HSE gives the calcium iridium oxide Ca4IrO6 (space group R-3c, rhombohedral) a calculated band gap of 1.36 eV.

r²SCAN predicts that the Mg-Ag-Zn compound MgAgZn (space group Cmcm, orthorhombic) has a calculated band gap of 0.00 eV.

an optimally tuned hybrid with spin-orbit coupling gives the potassium zinc phosphide KZnP (space group P63/mmc, hexagonal) a calculated band gap of 1.97 eV.

HSE gives the lanthanum indium molybdenum oxide La15InMo8O48 (space group Cm, monoclinic) a calculated band gap of 5.02 eV.

HSE predicts that LaRhGeO (space group P4/nmm, tetragonal) has a calculated band gap of 0.00 eV.

evGW0 predicts that scheelite-type calcium molybdate (space group I41/a, tetragonal) has a calculated band gap of 6.29 eV. As measured, it has a band gap of 3.79 eV (tetragonal scheelite, powder, UV-vis diffuse reflectance).

r²SCAN+rVV10 gives the silver bismuth telluride AgBiTe (space group C2/m, monoclinic) a calculated band gap of 0.00 eV.

HSE predicts that TiNb2O7 (titanium niobium oxide) (space group Cm, monoclinic) has a calculated band gap of 3.69 eV.

an optimally tuned hybrid with spin-orbit coupling gives the potassium gallium oxide K3GaO3 (space group C2/m, monoclinic) a calculated band gap of 5.73 eV.

vdW-DF3-opt2 predicts that Bi2OSe2 (space group P4/nmm, tetragonal) has a calculated band gap of 0.78 eV.

HSE gives BaSeF6 (space group R-3m, rhombohedral) a calculated band gap of 5.46 eV.

G0W0 with spin-orbit coupling predicts that ordered ZnTe0.2Se0.8 (space group I-4, tetragonal) has a calculated band gap of 2.40 eV.

r²SCAN+D4 gives the silver hafnium bromide Ag2HfBr6 (space group R-3, rhombohedral) a calculated band gap of 2.51 eV.

HSE06+D3 gives TeS2 (tellurium disulfide) (space group R-3m, rhombohedral) a calculated band gap of 0.73 eV.

r²SCAN gives Zr8N8H (space group F-43m, cubic) (spin polarisation off) a calculated band gap of 0.00 eV.

r²SCAN+rVV10 predicts that the nickel gallium arsenide Ni8GaAs2 (space group Immm, orthorhombic) has a calculated band gap of 0.00 eV.